First-principles data

At the HSE06 level, MgTiO3 (C2/m) shows a calculated band gap of 5.26 eV. As measured, MgTiO3 (geikielite, R-3) has a band gap of 3.7 eV. At the LDA level, alpha-Ti (P6₃/mmc) (+0.5% strain applied along the [11-20] axis) shows a density of states within about 0.2 eV of the Fermi level of 1.223 states/eV per atom, a mean Fermi velocity of 2.553 10⁵ m/s, an energy relative to the unstrained cell of 0.140 meV/atom and a uniaxial stress, positive in tension of 0.418 GPa. At the r²SCAN level, Be₅CdS₅Se (P3m1) shows an electron effective mass of 0.85 m_e. At the SCAN level, InAsO₃ (R3m) shows a volume of 15.5 Å³/atom. According to GGA-PBEsol, Cd6Si2N (Fm-3m) (remark: without LO-TO splitting) has a highest zone-center phonon of 355 cm-1. At the LDA level, B1 HfN (+1.6% strain applied along the [111] axis) shows a volume of 11.1 Å³/atom. When unstrained HfN (Fm-3m) is measured, the volume is 11.53 Å³/atom (diffraction). At the GGA-PBEsol level, Zn₂CaPBr₃ (Pm) shows an electron effective mass of 0.19 m_e. According to SG4, Bi₂La₃Te (Immm) has a volume of 34.2 Å³/atom. At the PET-OMAD-S (machine-learned potential) level, Sn₂Pb₃MgSe₆ (P3m1) shows a volume of 26.3 Å³/atom. According to HSE06, Cs2Li2Cd2TeSe3 (C2) has a formation energy of -1.15 eV/atom. At the r²SCAN level, Zn₂MgS₃ (P3m1) shows a volume of 20.5 Å³/atom. At the LDA level, ZnCd₃S₃Se (R3m) (remark: without LO-TO splitting) shows a highest zone-center phonon of 300 cm-1. According to GGA-PBEsol, CaCo2Ge2 (I4/mmm) (on the lattice of BaCo2Ge2) has a density of states within about 0.2 eV of the Fermi level of 0.414 states/eV per atom. At the optPBE-vdW level, V₂ZrTaN₄ (Pmm2) shows a formation energy of -1.26 eV/atom. According to GGA-PBEsol, TaSrO₃ (P4/mbm) has a formation energy of -2.99 eV/atom. At the PBEsol+D3(BJ) level, Ag₂KPSe₄ (I-42m) (remark: doubtful: the gap is so narrow that the bands may be crossed or inverted) shows a calculated smallest direct gap of 0.412 eV.